{"compound": "Bi₀.₂₅Sb₀.₇₅O₂", "space_group": "C2/c", "system": "random mixed crystal", "method": "r2SCAN meta-GGA", "volume [Å^3/atom]": 13}
{"compound": "AgTaO3", "space_group": "R-3c", "expt.": "AgTaO3 (R3c): volume 12.10 Å³/atom (diffraction)", "method": "r2SCAN meta-GGA", "volume [Å^3/atom]": 12}
{"compound": "Ca₀.₅Y₀.₅VO₃", "space_group": "Pnma", "system": "random mixed crystal", "method": "r2SCAN+U", "volume [Å^3/atom]": 11}
{"compound": "mackinawite (FeS)", "space_group": "P4/nmm", "expt.": "volume 16.98 Å³/atom (diffraction)", "method": "r2SCAN+rVV10", "volume [Å^3/atom]": 18}
{"compound": "EuYbH₂I₂", "space_group": "P4mm", "method": "r2SCAN+rVV10", "volume [Å^3/atom]": 24}
{"compound": "Mg4CdS5", "space_group": "P3m1", "method": "r2SCAN meta-GGA", "volume [Å^3/atom]": 23}
{"compound": "W₀.₈₇₂Te₀.₁₂₈S₂", "space_group": "R3m", "system": "random mixed crystal", "method": "r2SCAN+rVV10", "remark": "The semilocal gap was 0.10 eV narrower at other k-points than at the end members' valleys, so the gap is too wide by about that", "volume [Å^3/atom]": 19}
{"compound": "AgVOF₄", "space_group": "P2₁/c", "method": "r2SCAN meta-GGA", "volume [Å^3/atom]": 13}
{"compound": "Hf₂Ge₀.₅Ga₀.₅", "space_group": "I4/mcm", "system": "random mixed crystal", "method": "r2SCAN meta-GGA", "volume [Å^3/atom]": 19}
{"compound": "Cd₀.₉₃₈Pb₀.₀₆₂S", "space_group": "P6₃mc", "system": "random mixed crystal", "method": "r2SCAN+rVV10", "volume [Å^3/atom]": 26}
{"compound": "EuNi₂Si₂", "space_group": "I4/mmm", "method": "r2SCAN meta-GGA", "volume [Å^3/atom]": 16}